Calculated properties

* Ti₄La₂LiNaO₁₂ in I4/mmm: GGA-PBEsol formation energy -3.11 eV/atom
* ZnMg₅O₆ in C2/m: r2SCAN+D3(BJ) (remark: doubtful: it includes the strain energy of another functional's geometry) formation energy -2.84 eV/atom
* Au₁₀SrRb in P6/mmm: AM05 (remark: doubtful: it includes the strain energy of another functional's geometry) formation energy -0.26 eV/atom
* In₂GaScO₆ in R3: LDA formation energy -2.42 eV/atom
* NbTa₂P₃ in Amm2: r²SCAN (remark: doubtful: it includes the strain energy of another functional's geometry) formation energy -1.04 eV/atom
* Cd₃F₂Br₄ in I4/mmm: GGA-PBEsol formation energy -1.24 eV/atom
* MoWSTe₃ in Pmc2₁: SevenNet-l3i5 (machine-learned potential) (remark: doubtful: it includes the strain energy of another functional's geometry) formation energy -0.31 eV/atom
* ZrHfS₆ in Pm: LDA formation energy -1.42 eV/atom
* Ge₂Sc₂S₅ in P3̄m1, freestanding sheet, number of layers: 1: rev-vdW-DF2 formation energy -1.24 eV/atom
* TiSiC2 in R3m: PET-MAD-S 1.6 (machine-learned potential) formation energy -0.22 eV/atom
* Rh₃Ru in Pm3̄m: GGA-PBEsol formation energy 0.04 eV/atom
* NbTiSr₂O₆ in P4/mmm: rSCAN (remark: doubtful: it includes the strain energy of another functional's geometry) formation energy -3.27 eV/atom
* sulvanite-type Cu3TaS4 in P-43m: GGA-PBE formation energy -0.63 eV/atom
* 6R-TaSe₂ in R3m: GGA-PBE (remark: doubtful: it includes the strain energy of another functional's geometry) formation energy -0.79 eV/atom
* VTaO4 in Cmmm: GGA-PBEsol formation energy -2.62 eV/atom
* ZrHfLaNaO₆ in Cm: MACE-MPA-0 (machine-learned potential) formation energy -3.37 eV/atom
* Hf₃As₂S₃ in P6̄2m: r²SCAN (remark: doubtful: it includes the strain energy of another functional's geometry) formation energy -1.27 eV/atom
* W₂NbTaS₈, freestanding sheet: GGA-PBE formation energy -0.95 eV/atom
* tetragonal FeTe in P4/nmm, sheet, 1 layer: MACE-MPA-0 (machine-learned potential) (remark: doubtful: it includes the strain energy of another functional's geometry) formation energy -0.06 eV/atom
* AlB2-type VB₂ in P6/mmm: r²SCAN (remark: doubtful: it includes the strain energy of another functional's geometry) formation energy -0.76 eV/atom [measured: formation enthalpy = -203.7 kJ/mol, or -0.7037 eV/atom (298 K, phase equilibria)]
* SnPbCs₂Cl₆ in P4/mmm: PET-OMAD-S (machine-learned potential) formation energy -1.51 eV/atom
* BiSbTe3 in P21/m: LDA (remark: doubtful: it includes the strain energy of another functional's geometry) formation energy -0.16 eV/atom
* MoTiHf₂Si₈ in P2: GGA-PBE formation energy -0.49 eV/atom
* C₅Si₃ in P3m1: rev-vdW-DF2 formation energy 0.22 eV/atom
* thortveitite-type V₂Cd₂O₇: GGA-PBEsol formation energy -2.01 eV/atom
* rutile TiO2 in P42/mnm: r²SCAN (remark: doubtful: it includes the strain energy of another functional's geometry) formation energy -3.36 eV/atom [measured: formation enthalpy = -943.9 kJ/mol, or -3.261 eV/atom (298 K, CODATA review of thermochemical data)]
* MgPdPt2N3F3 in Pm: GGA-PBE formation energy -0.48 eV/atom
* AlSc₂Ga₃N₆ in P31m: GGA-PBEsol formation energy -1.12 eV/atom
* BiSbAsPO₈ in Pm: SevenNet-l3i5 (machine-learned potential) formation energy -1.58 eV/atom
* Mo₂W₂SeS₃Te₄, freestanding sheet: r²SCAN formation energy -0.46 eV/atom
* NiPd₂IrGe₂ in P2₁/m: r²SCAN formation energy -0.37 eV/atom
* Si₅C₃ in P4̄3m: SCAN formation energy 0.13 eV/atom